First-principles data

When BaMn$_{2}$As$_{2}$ (I4/mmm) (FM state) is calculated with PBE, the electronic density of states near the Fermi level (within about 0.4 eV) is 0.720 states/eV per atom, the DOS spin polarization near E$_{F}$ is -19.66 % and the maximum site-projected spin moment is 2.060 μ_B. As measured, BaMn2As2 (tetragonal ThCr2Si2-type, I4/mmm) has an ordered moment of 3.88 μB (for Mn, 10 K, neutron powder diffraction).
We ran SevenNet-0 (machine-learned potential) on TiPdZn$_{2}$ (P4/mmm) (remark: doubtful: it relaxed to a cell whose proportions differ from the given one's by over 8%) and found that its heat of formation is -0.42 eV per atom.
We ran PBEsol on Cd2Mg6S5Se3 (P3m1) and found that its heat of formation is -1.15 eV per atom.
When Eu$_{2}$PtAu (Fm$\bar{3}$m) ((001) in-plane biaxial strain of -1.2%) is calculated with PBEsol (remark: doubtful), the electronic density of states near the Fermi level (within about 0.2 eV) is 1.560 states/eV per atom and the DOS spin polarization near E$_{F}$ is 71.05 %.
When Zr$_{2}$HfC$_{3}$ (P$\bar{3}$m1) is calculated with MACE-MPA-0 (machine-learned potential), the heat of formation is -0.93 eV per atom.
We ran GW (G₀W₀@LDA) on Ga$_{2}$AlPAs$_{2}$ (P3m1) (ε_[0001] = -1.2%, uniaxial) and found that its computed E$_{g}$ is 1.20 eV.
When WReS$_{4}$ (P$\bar{6}$m2) (P = 4.5 GPa) is calculated with r2SCAN, the magnetic moment per atom is 0.00 μB per atom.
When α-Sr3P2O8 (R-3m) (+2% uniaxial strain along [11-20]) is calculated with MACE-MPA-0+D3(BJ) (machine-learned potential), the strain energy is 1.690 meV atom⁻¹ and the tension-positive uniaxial stress is 2.057 GPa.
We ran HSE06 on BaFe$_{2}$HfO$_{6}$ (R3) and found that its computed E$_{g}$^dir is 3.505 eV and its maximum site-projected spin moment is 4.121 μ_B.
When tetragonal BaTiO$_{3}$ ((001) in-plane biaxial strain of -1%) is calculated with CHGNet 0.3.0+D3(BJ) (machine-learned potential), the volume is 13.0 A^3/atom. In experiments on unstrained BaTiO3 (P4mm), the volume is 12.85 Å³/atom (diffraction).
When Cu$_{5}$NiSn$_{2}$ (Amm2) is calculated with SCAN, the DOS(E$_{F}$) is 0.370 states/eV per atom.
When PdAuSn$_{8}$ (C222) ((001) in-plane biaxial strain of -1.5%) is calculated with PBEsol (remark: doubtful), the strain energy is 4.971 meV atom⁻¹.
We ran PBE0 on tetragonal CuI (ε_[110] = -1%, uniaxial) and found that its computed E$_{g}$ is 3.46 eV. Experiment gives unstrained CuI (sphalerite, F-43m) a band gap of 3.06 eV (298 K).
We ran PBEsol on BaHf₂O₆Sr (Cmmm, orthorhombic) and found that its hole effective mass m$_{h}$* harmonically averaged over directions is 1.213 m_e.
We ran r2SCAN on SnO2 (Pbcn) (on the lattice of PbO2) and found that its computed E$_{g}$^dir is 0.465 eV. In experiments on SnO2 (Pbcn), the band gap is 3.74 eV (film, optical transmission).
We ran LDA on CuWSe4 (P2/m) and found that its electronic density of states near the Fermi level (within about 0.2 eV) is 0.498 states/eV per atom.